NiZn (space group Cmmm) by DFT-r2SCAN -> volume 11.6 Å³ per atom [experiment: NiZn (Pm-3m): volume 12.30 Å³/atom (diffraction)]
potassium lutetium sulfide (space group R-3m) by r2SCAN+rVV10 (remark: without LO-TO splitting) -> highest zone-center phonon frequency 290 cm⁻¹ [experiment: highest zone-centre phonon 287 cm⁻¹ (single crystal, 300 K, Raman)]